1. Mg5Cd2O7 in I4/mmm: DFT-PBE length of lattice vector a 3.158 angstrom, unit cell dimension c 31.03 angstrom, ρ 4.921 g/cm^3, ⟨d<sub>NN</sub>⟩ 2.116 angstrom, minimum distance from Cd to its nearest neighbors 2.233 angstrom, longest Cd–neighbour distance in the first coordination sphere 2.354 angstrom
2. WMoIrAg in Pmm2, -1.6% uniaxial strain along [100]: DFT (LDA) near-Fermi-level density of states (DOS, window half-width ≈ 0.2 eV) 0.660 states/eV per atom, avg. Fermi velocity v<sub>F</sub> 4.121 10⁵ m/s, stress along the uniaxial loading direction (positive for tension) -7.474 GPa
3. CaGaGeH in P3m1: PET-OMat-S (machine-learned potential) formation enthalpy -0.43 eV atom⁻¹
4. cubic K<sub>3</sub>Bi in Fm-3m, No. 225: hybrid DFT (HSE06) theoretical E<sub>g</sub> (direct) 0.772 eV
5. MoFeNi2P2 in Amm2, +1% biaxial strain in the (001) plane: DFT-PBEsol longest Fe–neighbour distance in the first coordination sphere 2.730 angstrom, out-of-plane strain ε<sub>⊥</sub> for the (001) orientation -0.940 %
6. rh-In<sub>2</sub>O<sub>3</sub>, [1-100], [0001] shear strain component = +4.5%: DFT (LDA) electron effective mass 0.15 m_0 [experimental value: unstrained In2O3 (Ia-3): electron mass = 0.3 m_e (density-of-states)]
7. Ni<sub>4</sub>N in P-43m, No. 215, +2% (001) biaxial strain: PET-OMAD-S (machine-learned potential) E(ε) − E(0) 0.549 meV/atom, average in-plane normal stress (+ tensile, − compressive) 0.606 GPa
8. DyNiAl4 in Cmcm: DFT-PBE length of lattice vector a 4.061 angstrom, length of lattice vector b 15.38 angstrom, unit cell dimension c 6.629 angstrom [experimental value: a = 4.042, b = 15.323, c = 6.589 Å (polycrystal, 1.6 K, neutron powder diffraction, on the paper's own axes)]
9. triclinic H12CuSiN2O6 in P-1, triclinic: rev-vdW-DF2 formation enthalpy -1.00 eV atom⁻¹
10. Ga<sub>2</sub>NP in P3m1, No. 156: MACE-MPA-0 (machine-learned potential) Hill-averaged shear modulus G<sub>H</sub> 36.16 GPa, Hill Young's modulus E<sub>H</sub> 92.04 GPa, C<sub>11</sub> 115.3 GPa, C<sub>12</sub> 40.04 GPa, C<sub>13</sub> 40.32 GPa, C<sub>33</sub> 137.0 GPa
11. IrNiGeSi in Pm, -1.5% biaxial strain in the (001) plane: DFT-PBE near-Fermi-level density of states (DOS, window half-width ≈ 0.2 eV) 0.367 states/eV per atom, E(ε) − E(0) 5.586 meV/atom, average in-plane normal stress (+ tensile, − compressive) -4.158 GPa
12. BaCaTi<sub>2</sub>O<sub>6</sub> in P4/mmm, No. 123, [110], [001] shear strain component = +5.4%: rigid-ion Morse (force field) E(ε) − E(0) 13.17 meV/atom, tangential stress 6.460 GPa
13. AgPd<sub>2</sub>AuIn<sub>2</sub> in P3m1, No. 156: DFT-PBEsol length of lattice vector a 4.566 angstrom, unit cell dimension c 5.670 angstrom, ρ 12.12 g/cm^3, ⟨d<sub>NN</sub>⟩ 2.769 angstrom, minimum distance from Ag to its nearest neighbors 2.752 angstrom
14. CuO in P4<sub>2</sub>/mmc, No. 131, [001] axis strained uniaxially by +1.2%: DFT (LDA) lowest zone-centre optic mode frequency (negative when imaginary) 173.4 cm-1
15. TiCoNi<sub>2</sub>Al<sub>2</sub> in Amm2, No. 38: DFT (r2SCAN) (remark: doubtful: it includes the strain energy of another functional's geometry) formation enthalpy -0.54 eV atom⁻¹
16. α-Ti in P6<sub>3</sub>/mmc, No. 194, (0001) plane strained biaxially by +1%, remaining dimensions unchanged: MACE-MPA-0 (machine-learned potential) lowest zone-centre optic mode frequency (negative when imaginary) 104.5 cm-1
17. ordered W<sub>0.5</sub>Mo<sub>0.5</sub>Te<sub>2</sub>, 2D sheet, +1.5% uniaxial strain along the shortest lattice vector: DFT-PBE electron effective mass 0.41 m_0
18. ScInAl2O6 in R3: DFT-PBEsol electron effective mass 0.41 m_0
19. BiSb<sub>3</sub>SeTe<sub>5</sub> in R3m, No. 160, -1% (0001) biaxial strain: PBE+D3(BJ) (remark: doubtful: the gap is so narrow that the bands may be crossed or inverted) theoretical E<sub>g</sub> (direct) 0.020 eV
20. ordered Ge<sub>1.5</sub>Si<sub>1.5</sub>N<sub>4</sub> in Cc, No. 9, P = 20 GPa: HSE06@PBE theoretical E<sub>g</sub> (direct) 5.863 eV
21. NbWMo2 in Fm-3m: DFT-PBE (remark: without LO-TO splitting) highest optical phonon frequency at Γ 243 cm-1
22. ordered W<sub>0.5</sub>Mo<sub>0.5</sub>O<sub>3</sub> in P4/n, No. 85, +1.5% (001) biaxial strain: DFT-PBE out-of-plane strain ε<sub>⊥</sub> for the (001) orientation -0.736 %
23. LaAlO<sub>3</sub> in I4/mcm, No. 140: LDA (VWN) (remark: doubtful: it includes the strain energy of another functional's geometry) relative total energy (R-3c phase taken as zero) -0.11 meV/atom
24. AsI<sub>3</sub> in R-3, No. 148, [1-100] axis strained uniaxially by -1.6%: r2SCAN+D3(BJ) volume 38.1 A^3/atom [experimental value: unstrained AsI3 (R-3): volume = 40.19 Å³/atom (diffraction)]